First-principles data

With DFT (PBE), we obtain for In3 P2 Sb1 (No. 156) a bulk modulus of 49 GPa.
With DFT (PBEsol), we obtain for Al2PAs (R3m) a bulk modulus of 79 GPa.
With rev-vdW-DF2, we obtain for 1T-HfSe2 (P-3m1) a bulk modulus of 35 GPa.
Calculations on In5P3As2 (R3m) with DFT (PBE) yield a bulk modulus of 54 GPa.
Calculations on C1 Ge1 Sn2 (No. 156) with MACE-MPA-0 (machine-learned potential) yield a bulk modulus of 69 GPa.
With SevenNet-0 (machine-learned potential), we obtain for CaAl2ZrO6 (P4/mmm) a bulk modulus of 200 GPa.
Calculations on LaYTi2O6 (P-3m1) with MACE-MPA-0 (machine-learned potential) yield a bulk modulus of 147 GPa.
With PET-OMat-S (machine-learned potential), we obtain for B3 Pt4 (No. 15) a bulk modulus of 204 GPa.
Calculations on N1 Ti1 (No. 225) (constrained to the InN lattice) with DFT (PBE) yield a bulk modulus of 42 GPa. In the lab, unstrained N1 Ti1 (rock-salt, Fm-3m) shows a bulk modulus of 318 GPa.
Calculations on Ga1 In1 N8 Y6 (No. 12) with PET-OMAD-S (machine-learned potential) yield a bulk modulus of 164 GPa.
With DFT (PBEsol), we obtain for Mg1 N2 Si1 (No. 156) a bulk modulus of 159 GPa. As measured, Mg1 N2 Si1 (Pna21) has a bulk modulus of 184 GPa (powder).
With DFT (PBE), we obtain for Al1 As1 Ga1 Sb1 (No. 25) a bulk modulus of 54 GPa.